Simulation summary

Q: What does r²SCAN give for a (101) slab of Th3Ge2 (P4/mbm) (thickness t = 3.6 Å)?
A: The density of states within about 0.2 eV of the Fermi energy is 1.239 states/eV per atom.

Task: estimate the PBEsol result for ordered CdS0.5Te0.5 (R3m).
Answer: lattice constant a 4.339 Å and lattice constant c 21.36 Å

Task: estimate the PBE result for a (110) slab of rock-salt ZrN (thickness t = 9.8 Å).
Answer: surface energy γ 2.50 J/m^2

Task: estimate the PBE+D3(BJ) result for a neutral S vacancy (site 2 of 3) in HfZrS3Te (P3m1) (24-atom cell).
Answer: mean outward displacement of first-shell atoms from the defect site 0.028 Å and maximum host-atom displacement 0.044 Å

Q: What does PBE give for a neutral aluminum vacancy (site 1 of 2) in ordered Ga0.2Al0.8As (Imm2) (calculated in a cell of 30 atoms)?
A: The total magnetic moment per cell is 1.097 μ_B and the maximum local spin moment is 0.099 μ_B.

Task: estimate the r²SCAN result for half-Heusler TiCoSb.
Answer: lattice constant a 5.854 Å, mass density 7.567 g/cm3, ⟨dNN⟩ 2.535 Å and average nearest-neighbor distance around Co (CN = 8) 2.535 Å
Experimentally, it has a = 5.883 Å (C1b half-Heusler, X-ray powder diffraction).

Q: What does PBE give for NbMoS4 (Cm) (remark: doubtful: it includes the strain energy of another functional's geometry)?
A: The enthalpy of formation is -0.95 eV/atom.

Task: estimate the PBEsol result for the (001) surface of pyrite-type PtP2 (Pa-3) (11.4 Å film).
Answer: ⟨dNN⟩ 2.235 Å, slab thickness d between the centres of the outermost atoms 9.645 Å and smallest interatomic separation 2.176 Å

Task: estimate the LDA result for a (110) slab of zinc-blende SiC (H-terminated 15.5 Å slab).
Answer: IP 5.03 eV

Task: estimate the PBEsol result for a (100) slab of MnSTe (Pca21) (thickness t = 5.9 Å).
Answer: surface energy γ 0.50 J/m^2

Task: estimate the optB88-vdW result for an arsenic dopant on a selenium site (site 2 of 4) in WSSe (P3m1) (with 25% arsenic).
Answer: calculated largest gap near EF 0.403 eV and calculated energy gap between occupied and unoccupied states 0.000 eV
As measured, WSSe (P3m1) has an optical gap of 1.89 eV (film, 1 layer, 4 K, reflectance contrast and photoluminescence).

Q: What does PBEsol give for TaSiC2 (R3m)?
A: The bulk elastic modulus is 210 GPa.

Q: What does PET-MAD-S 1.6 (machine-learned potential) give for a niobium dopant on a tin site in TiSn3S8 (R-3m) (1-in-12 replacement)?
A: The substitutional energy is -1.99 eV.

Task: estimate the PBEsol result for a chlorine dopant on a selenium site in ordered Sn0.5Si0.5SSe (C2) (with 25% chlorine).
Answer: total magnetic moment per cell 0.990 μ_B and maximum local spin moment 0.145 μ_B

Task: estimate the PBEsol result for a substitutional lithium impurity in beta-La (1-in-27 replacement).
Answer: density of states within about 0.4 eV of the Fermi energy 1.548 states/eV per atom

Q: What does PET-OMAD-S (machine-learned potential) give for V2HfTa2C5 (Immm)?
A: The mean atomic volume is 10.3 A^3/atom.

Q: What does PBEsol give for MnFeNi2Pt4 (I4/mmm)?
A: The density of states within about 0.4 eV of the Fermi energy is 0.857 states/eV per atom, the near-EF spin polarization is -12.63 % and the maximum local spin moment is 3.445 μ_B.

Task: estimate the PBE result for a (11-20) slab of rhombohedral LaGaO3 (thickness t = 11.2 Å).
Answer: calculated min. direct gap 2.659 eV
Experimentally, bulk LaGaO3 (orthorhombic perovskite, Pnma) has a band gap of 4.4 eV.

Task: estimate the PBE result for ordered Hf0.5Zr0.5NbO4 (I-42m) (remark: doubtful: it includes the strain energy of another functional's geometry).
Answer: enthalpy of formation -2.88 eV/atom

Q: What does r²SCAN give for a (100) slab of BaAl4 (I4/mmm) (thickness t = 9.0 Å)?
A: The surface energy γ is 0.85 J/m^2.

Q: What does PET-OMat-S (machine-learned potential) give for Li3Al2GaO6 (C2/m)?
A: The mean atomic volume is 8.6 A^3/atom.

Q: What does SCAN give for the (11-20) surface of hexagonal-diamond Ge (P63/mmc) (6.0 Å film, hydrogen-capped)?
A: The IP is 5.09 eV.

Q: What does HSEsol give for a (0001) slab of Li2MgPb (P63/mmc) (thickness t = 4.3 Å)?
A: The calculated min. direct gap is 0.731 eV.

Q: What does HSE06@PBE give for Ga3Al3As5N (P31m)?
A: The calculated energy band gap is 1.33 eV.

Task: estimate the MS2 result for a (100) slab of GeSi2 (C2/m) (H-terminated 11.8 Å slab).
Answer: IP 4.92 eV

Task: estimate the WC result for a (0001)-oriented film of NbC (roughly 9 angstroms thick).
Answer: electron work function 3.39 eV

Q: What does PBEsol give for AgCuAs2Te2 (Pmn21)?
A: The density of states within about 0.4 eV of the Fermi energy is 0.248 states/eV per atom.

Q: What does optB88-vdW give for a (11-20) slab of NbSiC2 (R3m) (thickness t = 6.4 Å) (remark: doubtful: it includes the strain energy of another functional's geometry)?
A: The surface energy γ is 1.90 J/m^2.

Task: estimate the PBE result for neutral indium on the gallium site in In2GaP3 (P3m1) (24-atom simulation cell, with respect to the elemental phases) (remark: doubtful: it includes the strain energy of another functional's geometry).
Answer: formation enthalpy 0.35 eV

Task: estimate the PBE+D3(BJ) result for a two-dimensional (2D) nanosheet of Bi2SSe2 (R-3m) (2 monolayers).
Answer: ⟨dNN⟩ 2.874 Å, thickness between the outermost atoms 16.26 Å and average interlayer spacing 9.424 Å

Task: estimate the PBEsol result for Ti7WC4 (R3m).
Answer: lattice constant a 6.006 Å and lattice constant c 14.67 Å

Task: estimate the PBE result for Ba2PtAuAs2 (P-6m2).
Answer: density of states within about 0.2 eV of the Fermi energy 0.352 states/eV per atom, GH 28.59 GPa, polycrystalline Young's modulus (Hill) 73.72 GPa, elastic stiffness c11 119.2 GPa, elastic stiffness c12 59.00 GPa and elastic stiffness c13 27.34 GPa